First-principles data

When In2Hf2O7 in C2/m is calculated with HSE06@PBE, the calculated band gap E$_{g}$ is 4.25 eV.
As measured, bulk Ga2S3 (monoclinic, Cc) has a band gap of 3.05 eV (single crystal, 300 K, thermoreflectance). When the (010) facet of α′-Ga$_{2}$S$_{3}$ in Cc (slab thickness = 9.6 Å) is calculated with GGA-PBEsol, the calculated band gap E$_{g}$ is 1.91 eV.
When a 2D slab of WSTe in R3m (2 ML) is calculated with PBE+D3(BJ), the calculated band gap E$_{g}$ is 0.20 eV.
We ran GGA-PBE on a (110)-oriented film of Hf$_{2}$PtCu (about 9 Å thick, with manganese in place of the outermost copper) and found that its calculated band gap E$_{g}$ is 0.00 eV.
In experiments on bulk PtS (tetragonal, B17, P42/mmc), the optical gap is 0.8 eV (polycrystal). When the (101) facet of tetragonal PtS (slab thickness = 18.1 Å) is calculated with HSE, the calculated band gap E$_{g}$ is 1.40 eV.
When Na4ZnCdS4 in I222 is calculated with r²SCAN, the calculated band gap E$_{g}$ is 2.64 eV.
When Ge$_{2}$BiSbTe$_{5}$ in Cm is calculated with PBE0 (remark: doubtful), the calculated band gap E$_{g}$ is 1.23 eV.
When the (010) facet of TiTaGe$_{2}$ in Amm2 (slab thickness = 9.0 Å) is calculated with r²SCAN, the calculated band gap E$_{g}$ is 0.00 eV.
When La$_{2}$Pd$_{4}$As$_{3}$P in Amm2 is calculated with r²SCAN, the calculated band gap E$_{g}$ is 0.00 eV.
When MoSe2 (R3m) is measured, the optical gap is 1.54 eV (nanostructure, 1 layer, photoluminescence). We ran PBE+D3(BJ) on a sheet of 3R-MoSe2 in R3m (1 layer) and found that its calculated band gap E$_{g}$ is 1.56 eV.
When ZnIn2Se4 (I-42m) is measured, the band gap is 1.82 eV (film, 293 K, optical absorption). When the (101) facet of defect stannite ZnIn$_{2}$Se$_{4}$ (slab thickness = 15.3 Å) is calculated with PBE+D3, the calculated band gap E$_{g}$ is 0.97 eV.
In experiments on bulk KF (Fm-3m), the band gap is 11.0 eV. When the (001) facet of rocksalt KF (slab thickness = 21.2 Å) is calculated with DFT-LDA, the calculated band gap E$_{g}$ is 5.50 eV.